Simulation summary

ZrSiC₂ (P3m1) / GW (G₀W₀@PBE) / theoretical energy gap 1.1 eV
GeSi3C (R3m), +3.6% biaxial strain in the (0001) plane, other dimensions held / GFN1-xTB (tight binding) / theoretical energy gap 0.0 eV
Ga2Al2GeO8 (C2/m), +1% uniaxial strain along [010] / AM05 / theoretical energy gap 2.9 eV
ilmenite sodium niobate / DFT-PBE / theoretical energy gap 4.1 eV; vs measured: NaNbO3 (Pbcm): band gap = 3.4 eV (photoconductivity)
NbVC (P4/nmm) / DFT-PBEsol / theoretical energy gap 0.0 eV
CsCl-type CsBr (Pm-3m) / TPSS / theoretical energy gap 4.6 eV; vs measured: band gap = 7.3 eV (CsCl type, mostly low-temperature values)
SiZrO₄ (Pmmn) / DFT (LDA) / theoretical energy gap 2.5 eV; vs measured: SiZrO4 (body-centred tetragonal, I41/amd): band gap = 6.5 eV (approximate experimental value)
2H-zinc selenide, (0001) in-plane biaxial strain of -0.75% / HSE06@PBE / theoretical energy gap 2.4 eV; vs measured: unstrained ZnSe (wurtzite, P63mc): band gap = 2.8 eV (0 K, direct)
GaTe (gallium telluride), 2D sheet / HSE06@PBE / theoretical energy gap 2.0 eV
NbS₂ (niobium disulfide) (P3̄m1) / LDA+SOC / theoretical energy gap 0.0 eV; vs measured: NbS2 (phase not stated): band gap = 0 eV (a metal, no gap)
H₂CdGeO₄ (Pm), (001) in-plane biaxial strain of -1% / mBJ / theoretical energy gap 3.4 eV
TiVSi4 (Amm2), +3.6% biaxial strain in the (001) plane, other dimensions held / DFT-PBE / theoretical energy gap 0.0 eV
TaSi₄C₃Ge₂ (R3m) / DFT-r2SCAN / theoretical energy gap 0.0 eV
Ge₃Si₅ (Cm), under 8 GPa pressure / DFT-PBE / theoretical energy gap 0.2 eV
NaLaPb2O6 (I-42m), on the lattice of NaLaSn2O6 / HSE06@PBE / theoretical energy gap 1.3 eV
TiSnAs₂Se₂ (Imm2) / DFT-PBE / theoretical energy gap 0.0 eV
cubic perovskite calcium stannate / GW (G₀W₀@PBE) / theoretical energy gap 3.5 eV; vs measured: CaSnO3 (Pnma): band gap = 4.4 eV (powder, diffuse reflectance)
cesium gallium telluride CsGaTe₂ (C2/c), (010) in-plane biaxial strain of -3% / HSE06@PBE / theoretical energy gap 2.3 eV
Cs₂InSbBr₆ (Fm3̄m), (111) in-plane biaxial strain of -1% / DFT-PBE / theoretical energy gap 0.4 eV
Cs₄Si₃Te₃ (Fmm2) / DFT-r2SCAN / theoretical energy gap 0.0 eV
barium carbide Ba₂C (R3̄m), in the Ba₂N lattice / DFT (LDA) / theoretical energy gap 0.0 eV
Ga6Te3Se2S, sheet, +1% biaxial strain in its plane / DFT (LDA) / theoretical energy gap 1.3 eV
Pb4Nb2O9 (P-3m1), at 2 GPa / DFT-r2SCAN / theoretical energy gap 2.5 eV
14H-SiC (P3m1) / HSE06@PBE / theoretical energy gap 2.8 eV; vs measured: SiC (4H, P63mc): band gap = 3.2 eV (300 K)
In₅Al₂PAs₆ (Imm2) / DFT-PBEsol / theoretical energy gap 0.2 eV
Li2SnF6 (P-31m) / DFT-PBEsol / theoretical energy gap 4.9 eV
hafnium zirconium oxide Hf₃ZrO₈ (Pmm2) / DFT-HSE06 / theoretical energy gap 6.1 eV
cubic PbTiO3 (Pm-3m) / TPSS / theoretical energy gap 1.6 eV
Pb₂GeS₃ (P3̄m1) / AM05 (remark: doubtful: so small a gap may close between the k-points) / theoretical energy gap 0.1 eV
rhombohedral perovskite cesium germanium tribromide / GW (G₀W₀@PBE) / theoretical energy gap 1.2 eV
Pb7SSe3Te3 (Cm), +3% shear strain between [100] and [010] / DFT-PBEsol (remark: doubtful: the gap is so narrow that the bands may be crossed or inverted) / theoretical energy gap 0.1 eV
Ge₂STe (R3̄m) / TPSS (remark: doubtful: the gap is so narrow that the bands may be crossed or inverted) / theoretical energy gap 0.1 eV